In3AsSb2 [P3m1], Ge substituting for As, 1 in 4
functional: GGA-PBEsol
a-axis lattice constant: 4.502 Å
cell length c: 11.09 Å
average distance from the dopant site to its 4 nearest neighbors: 2.637 Å
relative variation of the volume per atom: -0.164 %

Gd1 Pd1 Ru1 Si2(100) surface [I$\bar{4}$m2], film thickness 4.1 Å
functional: GGA-PBE
total magnetic moment per atom: 1.40 μ_B/atom

As2 Ga3 P1(100) surface [Imm2], film thickness 5.9 Å
functional: HSE06@PBE
electron affinity: 4.65 eV

ordered In$_{0.5}$Ga$_{0.5}$P$_{0.5}$As$_{0.5}$ [Cm]
functional: r2SCAN+D3(BJ)-ATM
calculated largest spacing between adjacent energy levels near the Fermi level: 0.791 eV
calculated gap between the highest occupied and lowest unoccupied levels: 0.791 eV

Hg1 Sr1 [R$\bar{3}$m]
functional: GGA-PBEsol
N(E) within ~0.4 eV of E$_F$: 0.648 states/eV per atom
direction-averaged ω$_p$: 5.158 eV
intraband plasma energy for polarisation parallel to the basal plane: 5.168 eV
c-axis Drude plasma frequency: 5.138 eV
ρ × λ (directional average): 14.73 10⁻¹⁶ Ω m²
(ρλ)_ab: 14.75 10⁻¹⁶ Ω m²

monoclinic ZrO$_2$
functional: DFT-LDA
a-axis lattice constant: 5.087 Å
unit-cell edge length b: 5.185 Å
cell length c: 5.241 Å
measured: a = 5.151, b = 5.212, c = 5.317 Å (high-resolution neutron powder diffraction, on the paper's own axes)

C6 Li1 [P6/mmm], point defect $\mathrm{Cu_{Li}}$, doped at 1 in 6, biaxially strained by -3% in the (0001) plane
functional: GGA-PBEsol
a-axis lattice constant: 4.180 Å
average distance from the dopant site to its 12 nearest neighbors: 2.635 Å
relative variation of the volume per atom: 10.38 %

As2 Pd1 Pt1 Sr1(110) surface [P4/nmm], film thickness 8.9 Å
functional: GGA-PBE
N(E) within ~0.2 eV of E$_F$: 0.446 states/eV per atom

ordered InTe$_{0.5}$Se$_{0.5}$, point defect $\mathrm{Br_{Te}}$ in a sheet, 1/9 substitution
functional: r²SCAN
remark: doubtful
work function φ: 3.58 eV

N2 S1 Ti2 [Cmc2$_1$]
functional: r²SCAN
E$_f$: -1.47 eV atom⁻¹

Li1 Pd1, film with its surfaces parallel to the (11$\bar{2}$0) planes, ca. 10 Å thick, outermost lithium exchanged for zinc
functional: GGA-PBE
remark: doubtful
N(E) within ~0.2 eV of E$_F$: 0.331 states/eV per atom

Ge3 Si2 Sn1 [Cm], point defect $\mathrm{B_{Si}}$ (site 2 of 3), 1/12 substitution
functional: GGA-PBE
a-axis lattice constant: 7.026 Å
unit-cell edge length b: 12.20 Å
cell length c: 7.058 Å
average distance from the dopant site to its 4 nearest neighbors: 2.194 Å
relative variation of the volume per atom: -2.663 %

Mg1 O4 Sn3 [Amm2], two-dimensional (2D) nanosheet, 2 layers thick
functional: PBE+D3(BJ)
cleaving energy: 0.50 J m⁻²

Bi1 Sb1 Se1 Te2 [R3m]
functional: PET-OMat-S+D3(BJ) (machine-learned potential)
remark: without LO-TO splitting
top zone-centre optical mode: 171 1/cm

Ge1 Ni3 Ru1 Si1 [Pmn2$_1$]
functional: GGA-PBEsol
mass per unit volume: 8.954 g/cm3
average nearest-neighbor distance: 2.327 Å
a-axis lattice constant: 3.707 Å
unit-cell edge length b: 5.255 Å
cell length c: 7.194 Å
mean interatomic distance between nickel and its 13 nearest neighbouring atoms: 2.601 Å

Nb1 Si4 W1(100) surface [C2/m], film thickness 8.0 Å
functional: rev-vdW-DF2
calculated electronic band gap: 0.00 eV

B1 P1 S4 [I222], neutral point defect $\mathrm{P_{S}}$, referenced to the elemental phases, 36 atoms per supercell, biaxial ε$_∥$ = +2.4% in (001)
functional: r2SCAN+D3(BJ)
remark: doubtful: it includes the strain energy of another functional's geometry
formation energy: 1.86 eV

ordered W$_{0.5}$Mo$_{0.5}$S$_2$ [Cm], two-dimensional (2D) nanosheet, 2 layers thick
functional: PBE0@PBE
calculated electronic band gap: 2.47 eV
measured: W0.5Mo0.5S2 (alloy, P63/mmc): band gap 2.2 eV (1 layer, 300 K, scanning tunnelling spectroscopy)

Mg2Cd2HgTe3Se2 [C2]
functional: r²SCAN
harmonic average of the effective mass of holes over crystal directions: 0.308 m_e
Mg$_2$Cd$_2$HgTe$_5$–Mg$_2$Cd$_2$HgSe$_5$ mixing energy (C2 endmembers as reference): 22.00 meV per atom

wurtzite InSb [P6$_3$mc]
functional: SevenNet-0 (machine-learned potential)
cell volume per atom: 36.6 Å3/atom
measured: InSb (F-43m): volume 33.85 Å³/atom (diffraction)

In5GaS6, Zn substituting for In (site 2 of 3) in a sheet, 1 in 15
functional: PBE+D3
calculated largest spacing between adjacent energy levels near the Fermi level: 1.557 eV
calculated gap between the highest occupied and lowest unoccupied levels: 0.000 eV

O6 Pb2 Sc1 Ta1 [Amm2], point defect $\mathrm{In_{Pb}}$, 1/8 substitution
functional: r2SCAN+rVV10
remark: doubtful: it includes the strain energy of another functional's geometry
ΔE$_{sub}$: 1.10 eV

B2 Fe1 W2 [Immm]
functional: WC
N(E) within ~0.2 eV of E$_F$: 0.558 states/eV per atom

BiSbSe3 [R3m], sheet, 3 layers
functional: r²SCAN
remark: doubtful: it includes the strain energy of another functional's geometry
cleaving energy: 0.00 J m⁻²

SnGeO4 [P21/c], (001) surface, 7.4 Å film
functional: rigid-ion Morse (force field)
γ$_{surf}$: 2.16 J m⁻²

IrCuAl2 [P4/mmm]
functional: SCAN
N(E) within ~0.4 eV of E$_F$: 0.243 states/eV per atom

As1 Sb1 [R3m]
functional: r²SCAN
cell volume per atom: 26.5 Å3/atom
measured: As1 Sb1 (R-3m): volume 25.35 Å³/atom (diffraction)

ordered Cd$_{0.25}$Zn$_{0.75}$O [P3m1], neutral point defect $\mathrm{V_{Cd}}$ (site 2 of 2), 48-atom supercell
functional: r²SCAN
remark: doubtful: the moment doesn't fit the electron count, so bands are partly filled on this k-mesh
total magnetization of the cell: 1.75 Bohr magnetons
highest spin magnetic moment among all atomic sites: 0.425 Bohr magnetons

Cr2 Ta1(10$\bar{1}$0) surface [P6$_3$/mmc], film thickness 12.6 Å
functional: r²SCAN
remark: doubtful
N(E) within ~0.2 eV of E$_F$: 1.029 states/eV per atom

Mn1 S2(001) surface [Pa$\bar{3}$], film thickness 5.5 Å
functional: DFT-LDA
highest spin magnetic moment among all atomic sites: 3.045 Bohr magnetons

NaAgLi2H8N4 [C2]
functional: GGA-PBEsol
E$_f$: -0.37 eV atom⁻¹

Ba2 La1 O6 Ta1 [C2/m], point defect $\mathrm{Ag_{Ba}}$, 1/8 substitution
functional: r²SCAN
total magnetization of the cell: 1 Bohr magnetons
highest spin magnetic moment among all atomic sites: 0.292 Bohr magnetons